{"formula": "Ru2SnSe2Cl4", "sg": "C2/m", "xc": "DFT-r2SCAN", "atomic volume [Å³ per atom]": 22.8}
{"formula": "OsTiSrNaO6", "sg": "C2/m", "xc": "r2SCAN+U", "maximum local magnetic moment [μB]": 1.18, "μ_0M_s [T]": 0.00, "magnitude of the spin polarization at the Fermi level [%]": 0.0, "magnetic energy difference ΔE = E_other − E_FM (lowest-energy other order) [meV per magnetic atom]": -169}
{"formula": "ZrSr2Cl8", "sg": "C2/c", "xc": "r2SCAN+rVV10", "net magnetization [μB/atom]": 0.00}
{"formula": "chalcopyrite GaCuTe2", "sg": "I-42d", "xc": "r2SCAN+rVV10", "energy required to release Te as the elemental solid [eV per Te atom]": 0.43, "mass of tellurium liberated in step 1 relative to initial sample mass [%]": 39.4}
{"formula": "NbFe2HgO6", "sg": "Immm", "xc": "r2SCAN+U", "maximum local magnetic moment [μB]": 3.90, "μ_0M_s [T]": 0.00, "magnetic energy difference ΔE = E_other − E_FM (lowest-energy other order) [meV per magnetic atom]": -107}
{"formula": "Hf2GeO6", "sg": "P2/c", "xc": "DFT-r2SCAN", "atomic volume [Å³ per atom]": 10.6}
{"formula": "Ir2ReGe5As2", "sg": "I4mm", "xc": "DFT-r2SCAN", "crystallographic density D_x [g/cm³]": 10.82, "energy above the lowest-energy combination of other phases [meV/atom]": 107, "cohesive energy of the solid [eV atom⁻¹]": 4.84, "total DOS at the Fermi energy [per eV per atom]": 0.03}
{"formula": "BaSrAsI", "sg": "R3m", "xc": "DFT-r2SCAN", "atomic volume [Å³ per atom]": 39.1}
{"formula": "FeOF", "sg": "Pmn2_1", "experimental value": "FeOF (tetragonal, P42/mnm): ordered moment 4.8 μB (for Fe, neutron diffraction)", "xc": "DFT-HSE06", "maximum local magnetic moment [μB]": 3.90, "μ_0M_s [T]": 0.00, "magnetic energy difference ΔE = E_other − E_FM (lowest-energy other order) [meV per magnetic atom]": -218}
{"formula": "AlAuTi", "sg": "P6_3/mmc", "case": "no spin", "xc": "DFT-r2SCAN", "ΔE_f [eV atom⁻¹]": -0.54}
{"formula": "CuLi5As2", "sg": "P-6m2", "xc": "r2SCAN+rVV10", "net magnetization [μB/atom]": 0.00}
{"formula": "ThPbCl6", "sg": "F222", "xc": "DFT-PBE", "crystallographic density D_x [g/cm³]": 2.34, "energy above the lowest-energy combination of other phases [meV/atom]": 20, "cohesive energy of the solid [eV atom⁻¹]": 4.05}
{"formula": "Hg3GdCs3O6", "sg": "R-3m", "xc": "DFT-PBE", "ΔE_f [eV atom⁻¹]": -1.33}
{"formula": "MoCs2O4", "sg": "C2/m", "experimental value": "MoCs2O4 (Pnma): volume 23.15 Å³/atom (diffraction)", "xc": "DFT-PBE", "atomic volume [Å³ per atom]": 24.4}
{"formula": "HgMgBaAs2", "sg": "P3m1", "xc": "r2SCAN+rVV10", "atomic volume [Å³ per atom]": 26.9}
{"formula": "La2Os2Be2I", "sg": "I4/mmm", "xc": "r2SCAN+rVV10", "computed E_g [eV]": 0.00}
{"formula": "Nb7Rh6", "sg": "R-3m", "xc": "DFT-r2SCAN", "net magnetization [μB/atom]": 0.00}
{"formula": "Ca8Se7", "sg": "Fm-3m", "xc": "DFT-r2SCAN", "ΔE_f [eV atom⁻¹]": -2.13}
{"formula": "elpasolite-type InAgCs2F6", "xc": "DFT-HSE06", "computed smallest direct band-gap energy E_g,dir [eV]": 4.30, "crystallographic density D_x [g/cm³]": 5.21}
{"formula": "Ni7Co2Ta", "sg": "P4/nmm", "case": "compare: mixture", "xc": "PBEsol against the same mixture relaxed again", "PBEsol energy relative to the mixture of competing phases [meV/atom]": 31}
{"formula": "AlSrLiF6", "sg": "F-43m", "experimental value": "AlSrLiF6 (P-31c): optical gap 10.4 eV (optical absorption edge)", "xc": "r2SCAN0", "computed E_g [eV]": 11.53}
{"formula": "Ag2Pd3Mg4Gd", "sg": "P2/m", "xc": "DFT-r2SCAN", "crystallographic density D_x [g/cm³]": 7.30, "energy above the lowest-energy combination of other phases [meV/atom]": 30, "cohesive energy of the solid [eV atom⁻¹]": 3.40, "total DOS at the Fermi energy [per eV per atom]": 0.35}
{"formula": "RhNa2O3", "sg": "C2/m", "xc": "DFT-r2SCAN", "ΔE_f [eV atom⁻¹]": -1.41}
{"formula": "V2LiO4", "sg": "C2/m", "xc": "r2SCAN+U", "net magnetization [μB/atom]": 0.43}